DFT results

formula & symmetry & system & functional & result & experiment \\
\hline
Pb2HgB2O6 & R-3m & - & DFT-PBEsol & average electron effective mass 0.41 m_0 & - \\
rhombohedral Sb & - & -1% biaxial strain in the (10-10) plane & PET-OMat-S (machine-learned potential) & cell volume per atom 32 A^3/atom & unstrained Sb (R-3m): volume = 30.14 Å³/atom (diffraction) \\
titanium tungsten nitride TiWN$_2$ & #187 & on the lattice of HfWN2 & DFT-r2SCAN & average DOS within approximately ±0.2 eV of the Fermi level 0.099 states/eV per atom & - \\
gold aluminum selenide AuAlSe$_2$ & - & 2D form, +3% biaxial strain in its plane & DFT (LDA) & minimum optical phonon frequency ω$_{min}$ at the Γ point (imaginary modes negative) -39.00 cm⁻¹ & - \\
w-AlN & - & at 12 GPa & PBE+D3(BJ) & average electron effective mass 0.33 m_0 & - \\
GeSiC$_2$ & #25 & - & revPBE & average DOS within approximately ±0.2 eV of the Fermi level 0.255 states/eV per atom; average band velocity magnitude at E$_F$ 7.599 10⁵ m/s & - \\
Cd$_5$S$_2$Se$_2$Te & #119 & -1.5% uniaxial strain along [001] & DFT-PBEsol & average electron effective mass 0.06 m_0 & - \\
FeCo2Ni & P4/mmm & - & DFT (LDA) & theoretical band gap E$_g$ 0.0 eV & - \\